Calculated properties

[PBE] L12 AuCu₃ (Pm-3m): ΔH_f = -0.05 eV atom⁻¹ [measured: formation enthalpy -29 kJ/mol, or -0.074 eV/atom (320 K)]
[PBE] Hf₃Zr₂C₂N₃ (Cm), -3% isotropic strain within the (100) plane: density of states within about 0.2 eV of the Fermi energy = 0.234 states/eV per atom, strain energy per atom = 39.54 meV atom⁻¹, mean in-plane stress (negative in compression) = -17.72 GPa
[HSE06@PBE] Ga₂PAs (P3m1): calculated band gap = 1.62 eV [measured: GaP0.5As0.5 (alloy, F-43m): band gap 2.05 eV]
[PBEsol+D3(BJ)] wurtzite ZnS, ε_[11-20] = -3.6%, uniaxial: effective mass of electrons = 0.18 m_0 [measured: unstrained ZnS (P63mc): electron mass 0.28 m_e (experimental value quoted from Madelung's 1992 compilation)]
[LDA] SnGeSeTe (Pmc2₁), +1% isotropic strain within the (100) plane: cell volume per atom = 26.5 Å³/atom
[PBEsol] Mn₃Rh₂Al₃ (P-6m2): magnetic moment = 1.29 μB/atom
[PBEsol] Ni₂Ge (P6₃/mmc), ε_[0001] = +3%, uniaxial: density of states within about 0.2 eV of the Fermi energy = 0.620 states/eV per atom, strain energy per atom = 7.575 meV atom⁻¹, tension-positive uniaxial stress = 6.912 GPa
[PBE+D3] Cu₂ZnSnSe₄ (I-42m), +1.5% isotropic strain within the (100) plane: calculated band gap = 0.00 eV [measured: unstrained Cu2ZnSnSe4 (kesterite, I-4): band gap 1.05 eV (direct, at zone centre, diffuse reflectance and transmission)]